1. KTmS₂ (space group R3̄m): r²SCAN volume 25.3 Å³ per atom [observed: volume 24.92 Å³/atom (293 K, diffraction)]
2. uranium nitride (space group Fm3̄m): DFT-LDA volume 13.7 Å³ per atom [observed: volume 14.62 Å³/atom (diffraction)]